First-principles data

formula; space group; case; method; remark; result; observed
BeZnSnSiAs4; I-4; -; DFT-PBEsol; doubtful; "mean electronic relative permittivity 13.41; long-wavelength refractive index (mean over directions) 3.662"; -
Na3AuO; Pm-3m; -; DFT-PBEsol; doubtful; "mean electronic relative permittivity 6.458; mean lattice thermal conductivity at 300 K 1.931 W/(m K); mean lattice thermal conductivity at 300 K with a single isotope of each element 1.932 W/(m K); long-wavelength refractive index (mean over directions) 2.541"; -
Cs3Na3P2; R-3m; -; DFT (r2SCAN); doubtful; "mean electronic relative permittivity 6.223; long-wavelength refractive index (mean over directions) 2.495"; -
CsRbZnTe; I-4m2; -; r²SCAN+D3(BJ)-ATM; -; "mean electronic relative permittivity 5.751; long-wavelength refractive index (mean over directions) 2.398; birefringence (extraordinary less ordinary index) 0.000"; -
CaCd2Sb2; P-3m1; at 6 GPa; DFT (r2SCAN); doubtful; "mean electronic relative permittivity 13.24; mean lattice thermal conductivity at 300 K 3.043 W/(m K); lattice thermal conductivity across the c axis at 300 K 3.133 W/(m K); lattice thermal conductivity along the c axis at 300 K 2.863 W/(m K); mean lattice thermal conductivity at 300 K with a single isotope of each element 3.063 W/(m K); long-wavelength refractive index (mean over directions) 3.638"; CaCd2Sb2 (P-3m1) at ambient pressure: thermal conductivity = 1.06 W/(m K) (295 K, less the electrons' part, measured total less a negligible Wiedemann-Franz part)
AgZnVS2O2; C2; -; DFT (r2SCAN); -; "mean electronic relative permittivity 5.486; long-wavelength refractive index (mean over directions) 2.342"; -
ordered TiPtGe0.75Si0.25; Amm2; -; DFT-PBEsol; doubtful; "mean electronic relative permittivity 18.87; mean lattice thermal conductivity at 300 K 22.61 W/(m K); mean lattice thermal conductivity at 300 K with a single isotope of each element 23.02 W/(m K); long-wavelength refractive index (mean over directions) 4.344"; -
SrGa2Se2Te2; Cccm; keeping the BaGa2Se2Te2 lattice; DFT-PBEsol; doubtful; "mean electronic relative permittivity 7.739; long-wavelength refractive index (mean over directions) 2.782"; -
Na3In3SeS5; P31m; -; DFT-PBEsol; -; "mean electronic relative permittivity 6.327; long-wavelength refractive index (mean over directions) 2.515; birefringence (extraordinary less ordinary index) -0.370"; -
RbMgH2Cl; P4/mmm; -; PBEsol+D3(BJ)-ATM; -; "mean electronic relative permittivity 3.537; long-wavelength refractive index (mean over directions) 1.881; birefringence (extraordinary less ordinary index) -0.042"; -
B3P2Sb; Imm2; -; DFT (r2SCAN); doubtful; "mean electronic relative permittivity 9.810; long-wavelength refractive index (mean over directions) 3.132"; -
Ca2SnF8; C2/m; -; DFT-PBEsol; -; "mean electronic relative permittivity 2.299; long-wavelength refractive index (mean over directions) 1.516"; -
ordered CdBr1.5Cl1.5; C2; -; DFT-PBEsol; -; "mean electronic relative permittivity 3.186; long-wavelength refractive index (mean over directions) 1.785"; -
CaZn3O4; R3m; -; DFT-PBEsol; doubtful; "mean electronic relative permittivity 4.727; long-wavelength refractive index (mean over directions) 2.174"; -
AgIrS2; P-3m1; keeping the NaIrS2 lattice; DFT (r2SCAN); doubtful; "mean electronic relative permittivity 14.49; long-wavelength refractive index (mean over directions) 3.806"; -
Cs2NaAlBrF5; I4mm; -; r²SCAN+D3(BJ); -; "mean electronic relative permittivity 2.304; long-wavelength refractive index (mean over directions) 1.518; birefringence (extraordinary less ordinary index) -0.026"; -
CsPbSe3; P-1; -; DFT (r2SCAN); doubtful; "mean electronic relative permittivity 7.479; long-wavelength refractive index (mean over directions) 2.735"; -
CsAuTe; Cmcm; -; DFT (r2SCAN); -; "mean electronic relative permittivity 4.510; long-wavelength refractive index (mean over directions) 2.124"; -
ZrPtO4; I41md; -; DFT-PBEsol; doubtful; "mean electronic relative permittivity 7.678; long-wavelength refractive index (mean over directions) 2.771"; -
BaTiO3; R-3; -; LDA+U; -; "mean electronic relative permittivity 4.750; long-wavelength refractive index (mean over directions) 2.179; birefringence (extraordinary less ordinary index) -0.129"; "BaTiO3 (P4mm): size of the birefringence = 0.097 (single crystal, at 450 nm); BaTiO3 (perovskite): refractive index = 2.4 (single crystal, n0); BaTiO3 (tetragonal perovskite, P4mm): electronic permittivity = 5.3 (single crystal, ellipsometry)"
LiTiRhPb; F-43m; keeping the LiZrRhPb lattice; DFT-PBEsol; doubtful; "mean electronic relative permittivity 24.67; long-wavelength refractive index (mean over directions) 4.966"; -
CaMg7SeSTe6; Pm; -; DFT (r2SCAN); -; "mean electronic relative permittivity 4.706; long-wavelength refractive index (mean over directions) 2.169"; -
SrPb2SnTe4; P4/mmm; -; DFT-PBEsol; doubtful; "mean electronic relative permittivity 24.17; long-wavelength refractive index (mean over directions) 4.916"; -
CaB2SiO6; R-3; -; DFT (LDA); -; "mean electronic relative permittivity 3.172; long-wavelength refractive index (mean over directions) 1.781; birefringence (extraordinary less ordinary index) -0.097"; -
La2YScO8; Cm; -; DFT-PBEsol; -; "mean electronic relative permittivity 4.632; long-wavelength refractive index (mean over directions) 2.152"; -
Sc2S2Se; R-3m; -; SG4; -; "mean electronic relative permittivity 7.594; long-wavelength refractive index (mean over directions) 2.756; birefringence (extraordinary less ordinary index) -0.733"; -
ordered Ga0.5Al0.5Sb; I-42d; -; DFT-PBEsol; doubtful; "mean electronic relative permittivity 15.29; long-wavelength refractive index (mean over directions) 3.910"; -
ordered Mg0.2Cd0.8Te; Imm2; -; DFT-PBEsol; doubtful; "mean electronic relative permittivity 8.042; long-wavelength refractive index (mean over directions) 2.836"; -
CsRbLiSb; P2_1/m; -; r²SCAN+D3(BJ)-ATM; -; "mean electronic relative permittivity 5.564; long-wavelength refractive index (mean over directions) 2.359"; -
SrAlSiO4F; C2/c; -; r²SCAN+D3(BJ)-ATM; -; "mean electronic relative permittivity 2.795; long-wavelength refractive index (mean over directions) 1.672"; -
HfGeO4; I4_1/amd; -; DFT (r2SCAN); -; "mean electronic relative permittivity 3.995; long-wavelength refractive index (mean over directions) 1.999; birefringence (extraordinary less ordinary index) 0.104"; -
ordered FrAuSe0.75S0.25; Imm2; -; DFT (r2SCAN); -; "mean electronic relative permittivity 4.282; long-wavelength refractive index (mean over directions) 2.069"; -